Computed values

Task: estimate the PBE result for VAu4 [I4/m] (remark: not the ground state).
Answer: net magnetization 0.40 Bohr magnetons per atom
Measurements on it find a saturation moment per atom of 0.2 μB (approximate, one of several experimental values).

Q: What does SCAN give for tetragonal Li3NbO8 [I-42m]?
A: The conduction-band effective mass is 0.84 m₀.

Q: What does PET-OMat-S (machine-learned potential) give for Hf2WMoN4 [C2/m]?
A: The heat of formation is -0.85 eV atom⁻¹.

Task: estimate the HSE06 result for Cs2SrV4O12 [P4/mmm] (at 6 GPa).
Answer: calculated bandgap 4.16 eV

Task: estimate the PBEsol result for trigonal Zn2SSe [P3m1] (ε_biax = +1.5% in the (0001) plane).
Answer: wavenumber of the lowest-lying optical phonon at the Brillouin zone centre (negative if imaginary) 33.87 1/cm, orientationally averaged electronic relative permittivity ε_r,∞ 6.742 and direction-averaged n(0) 2.597

Q: What does MACE-MPA-0 (machine-learned potential) give for hexagonal NbIr6Ge6 [P6/mmm] (remark: without LO-TO splitting)?
A: The highest-frequency Γ mode without LO–TO splitting is 280 1/cm.

Task: estimate the LDA result for trigonal Ti3VAl2C2 [P3m1] (ε_biax = -1% in the (0001) plane).
Answer: density of states N(E) averaged over approximately E_F ± 0.2 eV 0.408 states/eV per atom

Task: estimate the PET-OMAD-S (machine-learned potential) result for orthorhombic silver niobate [Cmcm] (ε_[001] = +1%, uniaxial).
Answer: V/N 12.0 Å3/atom
As measured, unstrained AgNbO3 (Pbcm) has a volume of 12.15 Å³/atom (292 K, diffraction).

Q: What does PET-MAD-S 1.6 (machine-learned potential) give for rhombohedral TaWMoN3 [R3] (ε_biax = -1.5% in the (0001) plane) (remark: without LO-TO splitting)?
A: The highest-frequency Γ mode without LO–TO splitting is 516 1/cm.

Q: What does PBE give for cubic Mn24Co4Al [I-43m]?
A: The maximum spin magnetic moment on a single atom is 1.030 Bohr magnetons.

Task: estimate the LDA result for monoclinic Ni3Fe [C2/m].
Answer: density of states N(E) averaged over approximately E_F ± 0.2 eV 1.255 states/eV per atom, Fermi velocity averaged over the Fermi surface 2.448 10⁵ m/s, spin polarisation near the Fermi level -72.19 % and maximum spin magnetic moment on a single atom 2.595 Bohr magnetons
Measurements on Ni3Fe (Pm-3m) find an ordered moment of 3 μB (for Fe, ordered alloy, approximate value, neutron scattering).

Q: What does LDA give for a sheet of Sb2S3?
A: The ionization potential (IP) is 5.79 eV.